Calculated properties

We ran r2SCAN on Ir₂NiCuAl₂ in P4mm and found that its enthalpy of formation is -0.58 eV per atom.

When Ti₂Mn₂VFeAl₂ in P4̄m2 is calculated with PET-OMat-S (machine-learned potential), the average volume per atom is 13.6 Å^3/atom.

We ran LDA on PbZrP₂O₈ in C2/m and found that its calculated minimum direct band gap is 4.054 eV.

When orthorhombic CdP₂ (at 3 GPa) is calculated with LDA, the calculated band gap is 1.33 eV. Measurements on CdP2 (phase not stated) at ambient pressure find a band gap of 2.02 eV.

We ran PBEsol on VTa₂Se₄ in C2/m and found that its average volume per atom is 18.8 Å^3/atom.

When HgHfN2 in P3m1 is calculated with vdW-DF-C09, the enthalpy of formation is -0.97 eV per atom.

When Pb₅GeSn₄ in R3m is calculated with LAK (remark: doubtful: it includes the strain energy of another functional's geometry), the enthalpy of formation is 0.13 eV per atom.

When YScGaN₃ in Imm2 is calculated with LDA (remark: doubtful: it includes the strain energy of another functional's geometry), the enthalpy of formation is -1.45 eV per atom.

We ran PBEsol on a two-dimensional (2D) nanosheet of In₃GaTe₄ (-0.75% uniaxial strain along a shortest lattice vector) and found that its calculated band gap is 1.47 eV.

We ran PBEsol on Zn₃CdGa₂N₂O₄ in P1 (-0.75% uniaxial strain along [100]) and found that its average volume per atom is 12.3 Å^3/atom.

We ran LC-ωPBE on Sr₂BiSbO₂S₃ in P1̄ (P-1 order with 80% unlike pairs) and found that its calculated band gap is 5.92 eV.

We ran PBEsol on GdY₃Cu₂O₈ in Amm2 and found that its average volume per atom is 12.2 Å^3/atom.

We ran PBEsol on Mn₄VFeGe₂N₂ in I422 (remark: doubtful) and found that its lattice parameter a is 5.223 Å, its unit-cell edge length c is 7.808 Å, its theoretical density is 7.794 g/cm^3 and its average distance from each atom to its closest neighbor is 2.010 Å.

When ZrPt₇ in Fm3̄m is calculated with r2SCAN+rVV10 (remark: doubtful: it includes the strain energy of another functional's geometry), the enthalpy of formation is -0.52 eV per atom.

When Cu3Fe2Co in Pm (at 6 GPa) is calculated with r2SCAN, the DOS within ~0.2 eV of EF is 0.521 states/eV per atom, the near-EF spin polarization is -43.62 % and the highest spin magnetic moment among all atomic sites is 2.720 μ_B.

When low-temperature orthorhombic La₂CuO₄ (+1.5% uniaxial strain along [010]) is calculated with PET-MAD-S 1.6 (machine-learned potential), the average volume per atom is 13.6 Å^3/atom. When unstrained La2CuO4 (Cmce) is measured, the volume is 13.58 Å³/atom (diffraction).

We ran PBEsol on W6PtRh in P4/mmm (+1% uniaxial strain along [001]) and found that its average volume per atom is 15.3 Å^3/atom.

We ran HSE06 on MgLa₂MnO₆ in R3̄ and found that its highest spin magnetic moment among all atomic sites is 2.703 μ_B.

When Ti₅Co₆Cu in Immm (+1.5% uniaxial strain along [001]) is calculated with r2SCAN, the average volume per atom is 12.4 Å^3/atom.

We ran PBEsol on L12 Ni3Ge in Pm-3m (on the lattice of Mn3Ge) and found that its net spin moment is 0.00 μ_B/atom.

We ran HSE06 on Fe₃Co₃Pt₂ in Pmm2 and found that its DOS within ~0.2 eV of EF is 0.371 states/eV per atom, its near-EF spin polarization is -36.98 % and its highest spin magnetic moment among all atomic sites is 3.348 μ_B.

We ran PET-MAD-S 1.6 (machine-learned potential) on Ta₄AuC₂Sb in P6̄m2 and found that its GH is 64.46 GPa, its E_Hill is 173.8 GPa, its elastic modulus C11 is 269.4 GPa, its elastic modulus C12 is 128.9 GPa, its elastic modulus C13 is 156.1 GPa and its elastic modulus C33 is 304.0 GPa.

When In2CdTe2 in P21/m is calculated with PBEsol, the calculated band gap is 0.00 eV.

We ran HISS on PdCu₅ in P6̄2m and found that its average volume per atom is 12.6 Å^3/atom.

We ran r2SCAN+rVV10 on Pb₂ZnTe₃ in Immm and found that its average volume per atom is 30.4 Å^3/atom.

We ran PBEsol on RbMnSe₂ in C2/c and found that its net spin moment is 0.00 μ_B/atom.

When TaNbVO₆ in Cm (spins 120° spiral) is calculated with PBEsol, the calculated band gap is 0.23 eV.

We ran PBEsol+DMFT on PdCuSbSeS in Cmc2₁ and found that its maximum long-time d-shell magnetic moment in the paramagnetic phase is 0.029 μ_B, its largest instantaneous d-shell magnetic moment is 0.854 μ_B and its quasiparticle mass enhancement is 1.013.

When Cu₂ZnGeS₄ in Pmn2₁ (at 12 GPa) is calculated with Hartree-Fock, the median photon energy hν for optical transitions is 14.86 eV.

When HfTiFe₃As₂ in R3m is calculated with r2SCAN, the strong-absorption onset (α = 10 μm⁻¹) is 1.268 eV, the reflectivity at 589 nm is 54.74 % and the refractive index n (λ = 193 nm) is 2.086.

We ran SevenNet-l3i5 (machine-learned potential) on Mn2CuIn in F-43m (remark: without LO-TO splitting) and found that its highest optical phonon frequency at Γ is 203 cm-1.

When Ag₂O in P4₂/mnm is calculated with LDA (remark: doubtful: it includes the strain energy of another functional's geometry), the enthalpy of formation is -0.11 eV per atom. As measured, Ag2O (Pn-3m) has a formation enthalpy of -31.05 kJ/mol, or -0.1073 eV/atom (298.15 K).